Formula, Symmetry, experiment, Theory, Heat of formation [eV/atom]
ScZrAu2Ga2, P-6m2, -, DFT (r2SCAN), -0.72
SrRu2IrGa4, R-3m, -, DFT (r2SCAN), -0.38
Rh4Zn3Sn, R-3m, -, DFT (r2SCAN), -0.52
ZnNi5Se8, F-43m, -, DFT (r2SCAN), -0.39
Sr2Pd2Zn, C2/c, -, DFT (r2SCAN), -0.61
La8CuGa2, C2/m, -, DFT (r2SCAN), -0.29
SrTe2, C2/c, -, r2SCAN+rVV10, -1.29
Y2Fe12As7, P-6, -, DFT (r2SCAN), -0.30
K4Bi2O5, P-1, -, DFT (r2SCAN), -1.51
NaTl5Br6, C2/m, -, r2SCAN+rVV10, -1.06
MgPt3, Cmmm, "MgPt3 (Pm-3m): formation enthalpy -178 kJ/mol, or -0.4612 eV/atom (powder, 298 K, solution calorimetry in tin)", DFT (r2SCAN), -0.57
MgZn(SO4)2, P21/c, -, DFT (r2SCAN), -1.84
MgAs2O6, P63/mcm, -, DFT (r2SCAN), -1.72
Nb2Si, Pnma, -, DFT (r2SCAN), -0.65
BaCu2GaAl2, Cmcm, -, DFT (r2SCAN), -0.34
Ba7Au3, P63mc, -, DFT (r2SCAN), -0.50
YbMnF7, P21, -, r2SCAN+U, -3.24
Cs8Ta6O19, I4/m, -, DFT (r2SCAN), -2.77
RbMgGaF6, Imma, -, DFT (r2SCAN), -3.30
NaBiO2, P2/c, -, DFT (r2SCAN), -1.47
Rb3NaPbO4, P21/c, -, DFT (r2SCAN), -1.39
YPt4Ga2Al, R-3m, -, DFT (r2SCAN), -1.00
Au5In2Ge, P1, -, DFT (r2SCAN), -0.07
Pt12AgGa3, P4/mmm, -, DFT (r2SCAN), -0.33
Cs3AlO3, P21/c, -, DFT (r2SCAN), -2.09
V4Cr3Ru, Pmmm, -, DFT (r2SCAN), -0.14
KNa2LiRh2O6, C2/m, -, DFT (r2SCAN), -1.40
Ca2YPt4Ge3, P-4m2, -, DFT (r2SCAN), -0.93
TlDyIn2Cl6, R3, -, r2SCAN+rVV10, -1.70
Ti4ZnIn3, P4/mmm, -, DFT (r2SCAN), -0.26
Mg2CrPd8, C2/m, -, DFT (r2SCAN), -0.36
Ca2Rh4SbAs3, P-4m2, -, DFT (r2SCAN), -0.78